Compound; Space group; Case; Method; Volume [Å³/atom]; experiment
ordered In0.5Ga0.25Al0.25Sb; Pm; -; PBE; 33.2; -
AlB2-type tantalum diboride; -; -; LAK; 9.3; volume = 8.90 Å³/atom (diffraction)
ordered AlAs0.5P0.5; Pmmn; 2 + 2 superlattice; GFN1-xTB (tight binding); 16.8; -
Cu4Ni2IrCo; Pc; 2 + 2 superlattice; PBE; 12.0; -
TaNb5C6; P-62m; -; SevenNet-0 (machine-learned potential); 11.4; -
SbNbCS; Imm2; -; AM05; 17.0; -
ordered Ga0.5Al0.5Sb; P3m1; -; PET-OMat-S (machine-learned potential); 30.2; -
Mg3S2Se; P-3m1; -; PBE; 18.8; -
SnHfGeSiO8; Cmm2; 1 + 1 superlattice; PBEsol; 10.4; -
ordered SnPbSeTe0.5S0.5; P4/mmm; 2 + 2 superlattice; PBEsol; 28.7; -
La2Y2SbBi3; P4/mmm; 1 + 1 superlattice; PBE; 33.8; -
Li4TeSeO6; P1; 1 + 1 superlattice; SevenNet-0 (machine-learned potential); 12.8; -